TiSn$_3$S$_7$Se [R3m] was studied in mTASK, where its calculated widest gap in the density of states around E$_F$ equals 1.263 eV and its calculated energy gap between occupied and unoccupied states equals 1.263 eV.
Within evGW@r2SCAN, the neutral point defect $\mathrm{V_{O}}$ (next to 1 Al and 2 Nb) in aluminum niobate (AlNbO$_4$) [P2$_1$2$_1$2] (24-atom cell) is found to have a calculated widest gap in the density of states around E$_F$ of 2.317 eV and a calculated energy gap between occupied and unoccupied states of 1.617 eV.
The neutral point defect $\mathrm{V_{B}}$ (3-fold site) in KBOC (K$_3$B$_6$O$_{10}$Cl) [R3m] (60-atom cell) was studied in PBEsol+D3, where its calculated widest gap in the density of states around E$_F$ equals 3.737 eV and its calculated energy gap between occupied and unoccupied states equals 0.043 eV.
InGa$_3$P$_2$Sb$_2$ [C2] was studied in DFT (PBEsol), where its calculated widest gap in the density of states around E$_F$ equals 0.465 eV and its calculated energy gap between occupied and unoccupied states equals 0.465 eV.
Within HSE06 hybrid DFT, the point defect $\mathrm{Br_{O}}$ (site 1 of 6) in Bi$_2$S$_3$O$_{12}$ [C2/c] (1 in 24) (remark: doubtful) is found to have a calculated widest gap in the density of states around E$_F$ of 1.985 eV.
Within GW (G0W0 from PBE), MgGaAlSe$_2$Te$_2$ [P1] is found to have a calculated widest gap in the density of states around E$_F$ of 2.712 eV and a calculated energy gap between occupied and unoccupied states of 2.712 eV.
The neutral point defect $\mathrm{S_{i}}$ in Ba$_4$Bi$_2$S [C2/m] (28-atom cell) was studied in PBE0, where its calculated widest gap in the density of states around E$_F$ equals 1.382 eV and its calculated energy gap between occupied and unoccupied states equals 1.382 eV.
Within DFT-LDA, the point defect $\mathrm{Ga_{Pt}}$ in lithium hexahydridoplatinate(IV) (Li$_2$PtH$_6$) [Fm$\bar{3}$m] (1 in 8) is found to have a calculated widest gap in the density of states around E$_F$ of 0.884 eV and a calculated energy gap between occupied and unoccupied states of 0.000 eV.
The point defect $\mathrm{Te_{Ge}}$ in Zr$_3$GeO$_8$ [I$\bar{4}$2m] (1 in 4) was studied in HSE06 hybrid DFT, where its calculated widest gap in the density of states around E$_F$ equals 3.595 eV and its calculated energy gap between occupied and unoccupied states equals 3.595 eV.
A neutral O vacancy (site 4 of 4) in alpha-NbO2 [I41/a] (48-atom cell) was studied in TASK, where its calculated widest gap in the density of states around E$_F$ equals 0.655 eV and its calculated energy gap between occupied and unoccupied states equals 0.655 eV. Experiment gives undoped NbO2 (I41/a) a band gap of 0.88 eV.
Within DFT (PBEsol), the point defect $\mathrm{Ga_{Hg}}$ (site 2 of 3) in Hg$_3$Zn$_3$S$_4$Se$_2$ [Cm] (1 in 9) is found to have a calculated widest gap in the density of states around E$_F$ of 0.247 eV and a calculated energy gap between occupied and unoccupied states of 0.000 eV.
The neutral point defect $\mathrm{O_{i}}$ in Cs$_2$Pd$_2$CoS$_4$ [Fmmm] (36-atom cell) was studied in DFT (PBEsol) (remark: doubtful), where its calculated widest gap in the density of states around E$_F$ equals 0.366 eV.
Within HSE06 hybrid DFT, the point defect $\mathrm{Mo_{Ga}}$ in digallium pentatelluride (Ga$_2$Te$_5$) [I4/m] (1 in 8) (remark: doubtful) is found to have a calculated widest gap in the density of states around E$_F$ of 0.578 eV. In experiments on Ga2Te5 (I4/m), the smallest direct gap is 1.36 eV (film, optical absorption corrected for scattering).
Within HISS, the point defect $\mathrm{Ga_{In}}$ (site 2 of 2) in In$_2$Al$_3$N$_5$ [R3m] (1 in 6) is found to have a calculated widest gap in the density of states around E$_F$ of 3.120 eV and a calculated energy gap between occupied and unoccupied states of 3.120 eV.
Within r2SCAN+rVV10, Si substituting for Ga in Rb3GaF6 [P-1] (1 in 4) is found to have a calculated widest gap in the density of states around E$_F$ of 6.498 eV and a calculated energy gap between occupied and unoccupied states of 0.000 eV.
Within TPSS, the point defect $\mathrm{Lu_{W}}$ (site 2 of 2) in monoclinic tungsten trioxide [P2$_1$/c] (1 in 8) (remark: doubtful: the moment doesn't fit the electron count, so bands are partly filled on this k-mesh) is found to have a calculated widest gap in the density of states around E$_F$ of 1.267 eV and a calculated energy gap between occupied and unoccupied states of 0.000 eV. In experiments on WO3 (P21/c), the band gap is 2.6 eV (n-type).
Within HSE06 hybrid DFT, the point defect $\mathrm{Nb_{Ge}}$ in magnesium orthogermanate (Mg$_2$GeO$_4$) [Imma] (1 in 4) is found to have a calculated widest gap in the density of states around E$_F$ of 2.798 eV, a calculated energy gap between occupied and unoccupied states of 1.518 eV, a total spin moment per cell of 0.999 μB and a maximum atom-resolved spin moment of 0.762 μB. Experimentally, Mg2GeO4 (spinel, Fd-3m) has an optical gap of 5.1 eV (film, spectroscopic ellipsometry).
Ge substituting for Se in beta-GaSe [P63/mmc] (1 in 16) was studied in HSEsol (remark: doubtful), where its calculated widest gap in the density of states around E$_F$ equals 0.726 eV. Experimentally, undoped GaSe (P63/mmc) has a band gap of 2.0 eV.
Ga$_2$SiO$_5$ [Cmcm] was studied in HISS, where its calculated widest gap in the density of states around E$_F$ equals 6.215 eV and its calculated energy gap between occupied and unoccupied states equals 6.215 eV.
Within HSE06 hybrid DFT, In$_4$AsSb$_3$ [I$\bar{4}$2m] is found to have a calculated widest gap in the density of states around E$_F$ of 0.204 eV and a calculated energy gap between occupied and unoccupied states of 0.204 eV.
LaLuSc$_2$Se$_6$ [P3m1] was studied in r2SCAN meta-GGA, where its calculated widest gap in the density of states around E$_F$ equals 1.224 eV and its calculated energy gap between occupied and unoccupied states equals 1.224 eV.
Within DFT-LDA, the point defect $\mathrm{Ba_{Cs}}$ in Cs$_2$ZnS$_2$ [Ibam] (1 in 12) (remark: doubtful: the run may have ended in a false, metastable or unconverged electronic or spin state) is found to have a calculated widest gap in the density of states around E$_F$ of 2.292 eV.
The point defect $\mathrm{Zr_{Mo}}$ in strontium molybdate (SrMoO$_4$) [C2/c] (1 in 4) was studied in HSE06 hybrid DFT, where its calculated widest gap in the density of states around E$_F$ equals 2.745 eV, its calculated energy gap between occupied and unoccupied states equals 1.840 eV, its total spin moment per cell equals 2 μB and its maximum atom-resolved spin moment equals 0.698 μB.
The point defect $\mathrm{Hf_{Zn}}$ in chalcopyrite zinc tin phosphide (1 in 8) was studied in HSE06 hybrid DFT, where its calculated widest gap in the density of states around E$_F$ equals 1.084 eV, its calculated energy gap between occupied and unoccupied states equals 0.000 eV and its maximum atom-resolved spin moment equals 0.002 μB. Measurements on undoped ZnSnP2 (I-42d) find a band gap of 1.45 eV (298 K).